Compound  Symmetry  System  Method  Remark  Result  observed
V  Im-3m  at 16 GPa  DFT-r2SCAN  doubtful  room-temperature resistivity 23.2 uOhm cm  V (Im-3m) at ambient pressure: resistivity 20.1 μΩ cm (298 K)
alpha-GeTe  R3m  +1.6% biaxial strain in the (0001) plane  DFT-r2SCAN  -  perpendicular strain ε_⊥ along the (0001) normal -1.612 %  -
YAlN2  No. 129  -  DFT-PBE  -  hole effective mass (harmonic mean over directions) 0.416 mₑ  -
hcp Hf  No. 194  pressure: 2 GPa  DFT-PBE  -  density of states N(E) averaged over approximately E_F ± 0.2 eV 0.775 states/eV per atom; average Fermi velocity 3.587 10⁵ m/s  -
HfCo2Si2  No. 139  -  PET-OMAD-S (machine-learned potential)  -  B_0 189 GPa  -
InScN2  No. 115  -  DFT-PBEsol  -  total (electronic + ionic) dielectric constant 12.3  -
half-Heusler HfNiSi  -  -  DFT (LDA)  without LO-TO splitting  highest-frequency Γ mode without LO–TO splitting 316 cm^-1  -
beta-HgS  F-43m  -  DFT-PBEsol  -  B_0 60 GPa  HgS (phase not stated): bulk modulus 68.6 GPa
GaAlPSb  No. 25  -  DFT-PBEsol  -  B_0 66 GPa  -
antiperovskite Sc3AlC  -  -  rev-vdW-DF2  -  formation energy per atom -0.65 eV/atom  -
antifluorite Mg2Si  -  -  PBEsol on HSE06 bands with spin–orbit coupling  -  spherically averaged electron mobility μ_n (300 K) 520.2 cm²/(V s); electron mobility along the stress direction at 300 K 520.2 cm²/(V s); electron mobility μ_e at 300 K averaged over directions normal to the stress axis 520.2 cm²/(V s); μ_p at 300 K (isotropic average) 156.2 cm²/(V s); longitudinal hole mobility μ_h (along the stress, T = 300 K) 156.2 cm²/(V s); average μ_h normal to the stress axis at 300 K 156.2 cm²/(V s)  electron mobility 405 cm²/(V s) (300 K), hole mobility 65 cm²/(V s) (300 K, Hall mobility)
B2PN  No. 26  -  HSE06@PBE  -  calculated electronic band gap 1.68 eV  -